Task: estimate the r2SCAN result for a Fe-for-Pt substitution (Fe_Pt) (site 2 of 4) in Zr2NbPt9 in P4/mmm, tetragonal (1/18 substitution) (remark: doubtful: the average over energy may be far from the value at the Fermi level itself, and can even change the other way).
Answer: D(E) averaged from about 0.4 eV below to about 0.4 eV above EF 0.412 states/eV per atom

Task: estimate the LDA result for TiMo3S7Te in P3m1.
Answer: D(E) averaged from about 0.4 eV below to about 0.4 eV above EF 0.300 states/eV per atom

Q: What does r2SCAN give for a neutral S-on-Ag antisite (S_Ag) in AgMnTiS4 in Imma, orthorhombic (calculated in a cell of 28 atoms)?
A: The D(E) averaged from about 0.4 eV below to about 0.4 eV above EF is 0.263 states/eV per atom, the spin polarization near EF is 25.56 %, the M_tot per cell is 0.834 μB and the highest spin moment of any atom is 3.478 μB.

Q: What does PBEsol+SOC give for S substituting for Te (6-fold site) in CsPrZnTe3 in Cmcm (16.7% S)?
A: The D(E) averaged from about 0.4 eV below to about 0.4 eV above EF is 0.920 states/eV per atom, the M_tot per cell is 3.949 μB, the highest spin moment of any atom is 1.924 μB and the maximum absolute m_orb over all atomic sites is 1.513 μB.

Task: estimate the SOGGA result for Mn3Ga in Pm-3m.
Answer: D(E) averaged from about 0.4 eV below to about 0.4 eV above EF 1.360 states/eV per atom, spin polarization near EF 43.85 %, highest spin moment of any atom 1.441 μB, E_MAE (easy axis > 0) 0.000 meV atom⁻¹, MAE per unit volume (positive for easy-axis anisotropy) 0.000 MJ/m³ and μ_orb of the most magnetic element 0.007 μB
Experimentally, Mn3Ga (D0_22, I4/mmm) has a magnetic anisotropy constant of 1 MJ/m³ (298 K). Experimentally, Mn3Ga (I4/mmm) has an ordered moment of 2 μB (powder, for Mn, neutron diffraction).

Task: estimate the HSE06 result for a Ru-for-vanadium substitution (Ru_V) in L12 VCo3 (1/8 substitution).
Answer: D(E) averaged from about 0.4 eV below to about 0.4 eV above EF 0.558 states/eV per atom

Task: estimate the LDA result for a neutral O vacancy (V_O) in MgSc3O in Pm-3m, cubic (calculated in a cell of 40 atoms).
Answer: D(E) averaged from about 0.4 eV below to about 0.4 eV above EF 0.830 states/eV per atom

Task: estimate the PBEsol result for a Ta-for-W substitution (Ta_W) in WPt3 in P63/mmc, hexagonal (1/6 substitution).
Answer: D(E) averaged from about 0.4 eV below to about 0.4 eV above EF 0.563 states/eV per atom